Calculated properties

compound; space group; case; theory; calculated band gap Eg [eV]; expt.
TiAg₂BaF₈; P2/m; at 2 GPa; HSE; 3.56; -
Al₂Ga₃InP₆; Pmm2; -; r²SCAN; 1.68; -
SiAsS; P-1; +2.4% uniaxial strain along [100]; DD-r2SCANH; 2.21; -
Al₂InBN₄; P4̄2m; -; optB88-vdW; 2.04; -
BiZn₃Ca₃As₂H₃; R3; at the lattice parameters of Ca₃Zn₃BiSb₂H₃; r2SCAN+SOC; 1.02; -
rhombohedral BN; -; -2% [112̄0] uniaxial strain; HSE; 5.31; unstrained BN (3-layer polytype, R3m): optical gap = 5.95 eV (8 K, micro-photoluminescence)
LuSbO4; I41/a; on the lattice of LaSbO4; r2SCAN+D3(BJ); 2.48; -
CuAuAgSbS₄; P222; -; HSE; 1.92; -
Zn₃BeTe₄; I4̄2m; (001)-plane biaxial strain: +2%; DFT-LDA; 1.37; -
TaIrGe; P-62m; -; optPBE-vdW; 0.00; TaIrGe (cubic half-Heusler (LiAlSi-type), F-43m): band gap = 1.64 eV (ceramic, 300 K, UV-vis diffuse reflectance)
Sc₂PbS₄; R3̄m; -; HSE; 1.72; -
CuAuCa₄; I422; -; HSE; 0.00; -
Ag2ZnSiS2Te2; Fmm2; -; r²SCAN; 0.20; -
B2 CoGa; Pm-3m; +3% biaxial strain in the (111) plane, other dimensions held; LAK; 0.00; -
MoY₆O₁₂; R3̄; [112̄0]–[11̄00] shear strain: +1.5%; r²SCAN; 2.63; -
CdK₂SiTe₄; I4̄2m; [110]–[001] shear strain: +1.2%; HSE; 1.83; -
SnCdLi₂Te₃Se; Cm; -; HISS; 1.91; -
InTlBa₂Sb₂; Cm; -; GGA-PBEsol; 0.46; -
NiRhMo₂; I4/mmm; -; HISS+SOC; 0.00; -
PtSiGe; Pmn2₁; -; GGA-PBEsol; 0.00; -
SnRbTe₂F; P2₁/m; -; HSE; 0.00; -
Ge3Si5; R3m; -; MGGAC; 1.09; -
Al₂MgO₄ spinel; -; uniaxial [110] strain of +2%, laterally clamped; HSE; 6.89; -
Mo₂Nb₂CN₂; Imm2; -; HSE; 0.00; -